First-principles data

## 6R-Se2Ta [R3m], point defect Gd_Ta (site 2 of 2), 1 out of 8
rVV10 results
cell parameter a: 3.588 Å
cell parameter along the c axis: 38.14 Å
mean dopant–neighbour distance over the 6 closest atoms: 2.809 Å
atomic volume change ΔΩ/Ω_0: 4.104 %

## InIr2Ti2 [P4/mbm]
r2SCAN results
cell parameter a: 7.470 Å
cell parameter along the c axis: 2.964 Å

## BaCuGeSr [R3m]
r2SCAN results
cell parameter a: 4.391 Å
cell parameter along the c axis: 25.57 Å
volumetric mass density: 4.214 g/cm3
mean NN distance: 2.900 Å
separation of the closest pair of atoms: 2.536 Å

## CdZn4Se2Te3 [Cm]
r2SCAN results
cell parameter a: 22.08 Å
b-axis lattice constant: 4.263 Å
cell parameter along the c axis: 6.035 Å
conventional unit cell angle β: 105.6 °

## Co7Pd3Ni2 [Amm2], Cu substituting for Pd (next to 6 Co, 2 Ni and 4 Pd), 1 in 9
PBEsol results
cell parameter a: 8.156 Å
b-axis lattice constant: 2.561 Å
cell parameter along the c axis: 13.20 Å
mean dopant–neighbour distance over the 12 closest atoms: 2.574 Å
atomic volume change ΔΩ/Ω_0: -0.866 %

## As5Ga6Sb [P31m], point defect Cd_Ga (site 2 of 3), 1 out of 18
r2SCAN results
cell parameter a: 7.033 Å
cell parameter along the c axis: 6.702 Å
mean dopant–neighbour distance over the 4 closest atoms: 2.603 Å
atomic volume change ΔΩ/Ω_0: 1.034 %

## D019 Mn3Ga [P63/mmc], Co substituting for Ga, 1 in 6
r2SCAN results
remark: not the ground state
cell parameter a: 5.494 Å
cell parameter along the c axis: 4.438 Å
mean dopant–neighbour distance over the 12 closest atoms: 2.695 Å
atomic volume change ΔΩ/Ω_0: 0.602 %

## FeO3Sm [Pnma]
PBEsol results
cell parameter a: 5.328 Å
b-axis lattice constant: 7.544 Å
cell parameter along the c axis: 5.331 Å
volumetric mass density: 7.880 g/cm3
mean NN distance: 2.008 Å
separation of the closest pair of atoms: 1.910 Å
experiment: a = 5.592, b = 7.708, c = 5.399 Å (296 K, diffraction, on the paper's own axes), density = 7.257 g/cm³ (perovskite, from unit-cell volume)

## C6NbTa5 [P-3m1]
PBEsol results
cell parameter a: 3.141 Å
cell parameter along the c axis: 15.38 Å

## Ti5P3 [P63/mcm], V substituting for Ti (5-fold site), 1 in 20
r2SCAN results
cell parameter a: 7.258 Å
cell parameter along the c axis: 5.041 Å
mean dopant–neighbour distance over the 5 closest atoms: 2.508 Å
atomic volume change ΔΩ/Ω_0: -0.705 %

## AgInS2 [Pmn21], point defect P_S (next to 1 Ag and 3 In), 1 out of 16
r2SCAN results
cell parameter a: 4.089 Å
b-axis lattice constant: 8.317 Å
cell parameter along the c axis: 5.851 Å
mean dopant–neighbour distance over the 4 closest atoms: 2.492 Å
atomic volume change ΔΩ/Ω_0: -0.346 %

## Au2Cu2In5Ni6 [P3m1], point defect Pt_Ni (site 2 of 6), 1 out of 18
r2SCAN results
cell parameter a: 4.223 Å
cell parameter along the c axis: 15.74 Å
mean dopant–neighbour distance over the 11 closest atoms: 2.666 Å
atomic volume change ΔΩ/Ω_0: 0.884 %